Task: estimate the B3LYP+SOC result for Ag2CdSiSe4 (I-42m) (-1% uniaxial strain along [001]) (remark: without LO-TO splitting).
Answer: maximum zone-center phonon frequency (no LO-TO splitting) 391 cm^-1

Q: What does HSE give for MoRuNi2 (I-4m2) (remark: without LO-TO splitting)?
A: The maximum zone-center phonon frequency (no LO-TO splitting) is 241 cm^-1.

Q: What does SevenNet-0 (machine-learned potential) give for Co2W (#227) (on the lattice of TaCo2) (remark: without LO-TO splitting)?
A: The maximum zone-center phonon frequency (no LO-TO splitting) is 388 cm^-1.

Q: What does GGA-PBEsol give for Cd3Hg2S2Te3 (#44) (on the lattice of Hg2Zn3S2Te3) (remark: without LO-TO splitting)?
A: The maximum zone-center phonon frequency (no LO-TO splitting) is 308 cm^-1.

Q: What does r²SCAN give for CaCd2Sb2 (#164) (at 2 GPa) (remark: without LO-TO splitting)?
A: The maximum zone-center phonon frequency (no LO-TO splitting) is 177 cm^-1.

Q: What does r²SCAN give for β-tellurium trioxide (-2% biaxial strain in the (0001) plane) (remark: without LO-TO splitting)?
A: The maximum zone-center phonon frequency (no LO-TO splitting) is 864 cm^-1.

Task: estimate the GGA-PBEsol result for WC-type SeZr (#187) (remark: without LO-TO splitting).
Answer: maximum zone-center phonon frequency (no LO-TO splitting) 240 cm^-1

Task: estimate the LDA result for Ba3MgO (Pm-3m) (+2% biaxial strain in the (001) plane, other dimensions held) (remark: without LO-TO splitting).
Answer: maximum zone-center phonon frequency (no LO-TO splitting) 158 cm^-1

Q: What does r²SCAN give for AlIn3P4 (#160) (remark: without LO-TO splitting)?
A: The maximum zone-center phonon frequency (no LO-TO splitting) is 437 cm^-1.

Q: What does LDA give for NiAs-type aluminum arsenide (-1.2% biaxial strain in the (0001) plane) (remark: without LO-TO splitting)?
A: The maximum zone-center phonon frequency (no LO-TO splitting) is 366 cm^-1.
In experiments on unstrained AlAs (zinc blende, F-43m), the highest zone-centre phonon is 363 cm⁻¹ (Raman).

Task: estimate the GGA-PBEsol result for CoMn (#187) (remark: without LO-TO splitting).
Answer: maximum zone-center phonon frequency (no LO-TO splitting) 323 cm^-1

Task: estimate the GGA-PBEsol result for Ag2O4SiZn (#7) (+1% uniaxial strain along [001], other dimensions held) (remark: without LO-TO splitting).
Answer: maximum zone-center phonon frequency (no LO-TO splitting) 892 cm^-1